| Crystal | Space group | System | Method | Remark | Result | measured |
|---|---|---|---|---|---|---|
| LuFCl₂ | #15 | - | r2SCAN meta-GGA | - | d_min(Cl–first shell) 2.740 Å; maximum first-shell bond length around chlorine 3.401 Å | - |
| SrAgSb | P-6m2 | - | DFT-LDA | - | bulk modulus K 55 GPa | - |
| Ba₂Zn₃ | #71 | - | r2SCAN meta-GGA | - | mass per unit volume 5.242 g/cm³; avg. NN distance rNN 2.913 Å; cell length a 4.485 Å; b-axis length 6.350 Å; c 10.47 Å; mean Ba-site bond distance (CN = 15) 3.804 Å | - |
| VNiIrPt | Pmmm | - | AM05 | - | net spin moment 0.06 μB/atom | - |
| HfAu₃S₄ | #215 | - | HISS | without LO-TO splitting | maximum zone-center phonon frequency (no LO-TO splitting) 368 1/cm | - |
| Ga₃BP₄ | #25 | - | MGGAC | - | directional harmonic mean hole mass ⟨1/mh*⟩⁻¹ 0.284 m_e | - |
| Zr₂NbRh | #123 | - | MACE-MPA-0 (machine-learned potential) | - | formation energy per atom -0.40 eV per atom | - |
| lithium gallium ditelluride | #115 | - | GGA-PBEsol | without LO-TO splitting | maximum zone-center phonon frequency (no LO-TO splitting) 353 1/cm | LiGaTe2 (I-42d): highest zone-centre phonon 340 cm⁻¹ (Raman and infrared spectra) |
| YHfAs | #129 | - | PET-MAD-S 1.6 (machine-learned potential) | - | formation energy per atom -1.05 eV per atom | - |
| MoPt2Ag | P4/mmm | - | EAM (force field) | - | C44 49.06 GPa; isotropic Poisson ratio (VRH) 0.381; polycrystalline longitudinal sound velocity 3.656 km/s; polycrystalline transverse sound velocity 1.605 km/s; ΘD (elastic) 215.6 K | - |
| Zr₄CdGa | #97 | - | HSE06 hybrid DFT | - | atomic volume 21.5 A^3/atom | - |
| Sr₂MgAlIn₂ | #8 | +2.25% [010] uniaxial strain | HSEsol+SOC | - | density of states within about 0.2 eV of the Fermi energy 0.343 states/eV per atom; strain energy Es 3.080 meV per atom; uniaxial stress (tension positive) 1.406 GPa | - |
| MgAs₂ | #11 | - | SCAN | - | density of states within about 0.2 eV of the Fermi energy 0.147 states/eV per atom | - |
| V₄C₂AsSe | #187 | - | r2SCAN+SOC | - | density of states within about 0.2 eV of the Fermi energy 0.652 states/eV per atom | - |
| indium(II) sulfide | #58 | - | PET-OMAD-S (machine-learned potential) | - | bulk modulus K 32 GPa | - |
| dicalcium germanate | #40 | - | DFT-LDA | - | directional harmonic mean hole mass ⟨1/mh*⟩⁻¹ 1.130 m_e | - |
| Ba3Zr2PbO9 | P-3m1 | -2.25% biaxial strain in the (0001) plane, other dimensions held | GGA-PBEsol | without LO-TO splitting | maximum zone-center phonon frequency (no LO-TO splitting) 828 1/cm | - |
| Ba₂MnTeO₆ | #225 | - | r2SCAN meta-GGA | not the ground state | net spin moment 0.50 μB/atom | - |
| In2Sb2SeSTe4 | P2/m | - | rVV10 | - | formation energy per atom -0.25 eV per atom | - |
| Be2CuInTe4 | I-42m | - | GAM | doubtful: it includes the strain energy of another functional's geometry | formation energy per atom 0.06 eV per atom | - |
| PdAg | #187 | - | WC | - | density of states within about 0.2 eV of the Fermi energy 0.490 states/eV per atom; mean Fermi speed 6.547 10⁵ m/s | - |
| Li₄Be₄AsP₃ | #44 | - | HSE12 | - | theoretical lowest direct band-gap energy E_dir 2.367 eV; directional harmonic mean hole mass ⟨1/mh*⟩⁻¹ 0.396 m_e; GH 43.99 GPa; VRH-averaged elastic modulus E 105.3 GPa; isotropic Poisson ratio (VRH) 0.197; polycrystalline longitudinal sound velocity 7.211 km/s | - |
| Cd₅S₃SeTe | #160 | - | r2SCAN meta-GGA | - | lowest zone-center optical phonon frequency (negative if imaginary) 22.19 1/cm | - |
| MgLuNO | Pmma | - | GGA-PBEsol | - | lowest zone-center optical phonon frequency (negative if imaginary) 79.33 1/cm | - |
| VIr | #141 | fixed TaIr cell | GGA-PBEsol | - | density of states within about 0.2 eV of the Fermi energy 1.167 states/eV per atom; mean Fermi speed 2.727 10⁵ m/s; direction-averaged Drude plasma frequency 4.596 eV; ħω_p,ab 4.619 eV; c-axis Drude plasma frequency 4.550 eV; product of resistivity and electron mean free path, averaged over directions 8.930 10⁻¹⁶ Ω m² | - |
| Al₂AsSb | #160 | - | r2SCANh | - | theoretical lowest direct band-gap energy E_dir 1.307 eV | - |
| In2Al5Sb4As3 | R3m | - | PET-OMAD-S+D3(BJ) (machine-learned potential) | - | lowest zone-center optical phonon frequency (negative if imaginary) 25.10 1/cm | - |
| Pb2GeSi7 | Imm2 | - | r2SCAN meta-GGA | - | lowest zone-center optical phonon frequency (negative if imaginary) 38.22 1/cm; directionally averaged lattice thermal conductivity κL at room temperature 22.34 W/m·K; lattice thermal conductivity (κxx + κyy + κzz)/3 at room temperature with one isotope per element 23.23 W/m·K | - |
| titanite-type CaAlSiO₄F | - | - | mBEEF | - | formation energy per atom -3.45 eV per atom | formation enthalpy -2728 kJ/mol, or -3.534 eV/atom (298.15 K, thermodynamic retrieval using the calorimetric entropy) |
| Rb₅HBr₃F | #8 | - | HSE06 hybrid DFT | - | bulk modulus K 12 GPa | - |
| full-Heusler TiFe2Ge | Fm-3m | on the lattice of TiFe2Si | BEEF-vdW | - | largest on-site spin moment 0.000 μ_B | - |
| Ba4MgIn | P4/mmm | - | SCAN+rVV10 | doubtful | density of states within about 0.2 eV of the Fermi energy 0.754 states/eV per atom | - |